Simulation summary

1. cubic BaLaAlTiO6 [F-43m]: HSE calculated min. direct gap 4.43 eV, calculated band gap in the presence of spin-orbit coupling 4.42 eV
2. orthorhombic BaPb2Ti2O7 [Imm2]: HSE calculated min. direct gap 3.74 eV, calculated band gap in the presence of spin-orbit coupling 3.42 eV
3. rutile TiO2 [P42/mnm]: r²SCAN calculated min. direct gap 2.22 eV [expt.: smallest direct gap 3.2 eV (rutile)]
4. Ga4Sb3As [Pmn21]: HSE calculated min. direct gap 0.85 eV, calculated band gap in the presence of spin-orbit coupling 0.64 eV [expt.: GaAs0.25Sb0.75 (alloy, F-43m): band gap 0.68 eV (polycrystal, 300 K, optical)]
5. triclinic Bi2Cr5O18 [P1]: HSE calculated min. direct gap 3.01 eV, calculated band gap in the presence of spin-orbit coupling 2.87 eV
6. tetragonal Mg2TiSnAs4 [I-42m]: HSE06+D3 calculated min. direct gap 1.29 eV, ρ_calc 4.23 g/cc, ΔE vs. competing phases 283 meV/atom
7. orthorhombic Mg7Zn8AlOF31 [Cmm2]: HSE calculated min. direct gap 4.97 eV
8. tetragonal Cu2CdGeS4 [I-42m]: HSE calculated min. direct gap 1.60 eV [expt.: Cu2CdGeS4 (orthorhombic wurtzite-like, Pmn21): band gap 2.05 eV (quoted from earlier experiment)]
9. monoclinic CdAl2SnN4 [Pc]: HSE calculated min. direct gap 2.61 eV, calculated band gap in the presence of spin-orbit coupling 2.61 eV
10. trigonal BiS3Cl3 [P-3]: HSE calculated min. direct gap 2.76 eV, calculated band gap in the presence of spin-orbit coupling 1.88 eV
11. trigonal Sr3Ga3Ge2SbO14 [P321]: HSE calculated min. direct gap 5.16 eV, calculated band gap in the presence of spin-orbit coupling 5.04 eV
12. triclinic V2O5·3H2O [P1]: r²SCAN calculated min. direct gap 2.15 eV
13. orthorhombic MgBeTe2 [Pna2_1]: HSE calculated min. direct gap 3.26 eV
14. rhombohedral Na2Th8(CN2)5N8 [R-3m]: HSE calculated min. direct gap 3.15 eV, calculated band gap in the presence of spin-orbit coupling 2.78 eV
15. rhombohedral CoCrO3 [R-3]: HSE calculated min. direct gap 3.89 eV, ρ_calc 5.88 g/cc, ΔE vs. competing phases 76 meV/atom
16. monoclinic KAlHfSiN4 [P2_1/m]: HSE calculated min. direct gap 2.71 eV
17. KBi3O3SIF [P21/m]: HSE calculated min. direct gap 2.15 eV
18. orthorhombic BaZn(PO4)F [Pna2_1]: HSE calculated min. direct gap 6.10 eV
19. orthorhombic In2Te2Se [Imm2]: r²SCAN+rVV10 calculated min. direct gap 1.12 eV
20. tetragonal TlAlAs2 [I-42d]: HSE calculated min. direct gap 0.65 eV, calculated band gap in the presence of spin-orbit coupling 0.55 eV
21. Ba2Sr2Zr3O8Se2 [I4/mmm]: HSE calculated min. direct gap 2.83 eV, calculated band gap in the presence of spin-orbit coupling 2.67 eV
22. monoclinic Li2CoN [P2_1/c]: HSE calculated min. direct gap 0.29 eV
23. triclinic K5LiIn2NHS5 [P1]: HSE calculated min. direct gap 3.32 eV, calculated band gap in the presence of spin-orbit coupling 3.32 eV
24. tetragonal K3AgSn3Se8 [P4/nbm]: r²SCAN+rVV10 calculated min. direct gap 1.50 eV [expt.: band gap 1.8 eV]